Simulation summary

[LDA] wurtzite CuCl, -0.8% uniaxial strain parallel to [1-100] (remark: doubtful: it includes the strain energy of another functional's geometry): E(ε) − E(0) = -1.334 meV atom⁻¹
[PBEsol] beta-tin Si, +2% (001) biaxial strain, out-of-plane dimension fixed (remark: without LO-TO splitting): maximum zone-center phonon frequency (no LO-TO splitting) = 301 1/cm [expt.: unstrained Si (Fd-3m): highest zone-centre phonon 520 cm⁻¹ (Raman scattering)]
[PET-OMAD-S (machine-learned potential)] monoclinic HfPtPd2Ge2 in P2/m: bulk modulus B_0 = 153 GPa
[LAK] ordered Sn0.5Ge0.5Se, 2D form, isotropic in-plane strain of +1.2% (remark: doubtful): E_vac − E_CBM = 3.39 eV
[PBE+D4] hexagonal HgO: ΔH_f = -0.33 eV atom⁻¹ [expt.: formation enthalpy -21.4 kcal/mol (hexagonal, 298 K)]
[PET-OMat-S+D3(BJ) (machine-learned potential)] hexagonal ordered WS1.5Se0.5 in P-6m2, 15% unlike-species pairs, P-6m2 ordering: relative energy E_rel (reference: P3m1 ordering) = 3.180 meV atom⁻¹
[PBE] hexagonal CsLuMn2O6 in P-6m2, at p = 6 GPa: atomic volume = 12.3 Å³ per atom
[PBEsol] cubic Mg2Si in Fm-3m (remark: doubtful: the gap is so narrow that the bands may be crossed or inverted): calculated smallest direct gap = 1.886 eV [expt.: smallest direct gap 2.17 eV (roughly, at 77 K, by reflectivity)]
[rev-vdW-DF2] hexagonal MoPI in P-6m2: ΔH_f = 0.06 eV atom⁻¹
[SevenNet-0 (machine-learned potential)] wurtzite InAs in P63mc, +2% biaxial strain in the (0001) plane (remark: without LO-TO splitting): maximum zone-center phonon frequency (no LO-TO splitting) = 185 1/cm [expt.: InAs (P63mc): highest zone-centre phonon 217.2 cm⁻¹ (nanostructure, 78 K, Raman scattering)]
[r2SCAN] Ti3Zn in Pm-3m: atomic volume = 16.0 Å³ per atom
[r2SCAN] hexagonal TaNb5C6 in P-6: D_calc = 8.125 g/cm3, average nearest-neighbor distance = 2.166 Å, length of lattice vector a = 5.314 Å, unit-cell parameter c = 5.997 Å, ⟨d⟩ from the C site to its 5 NNs = 2.194 Å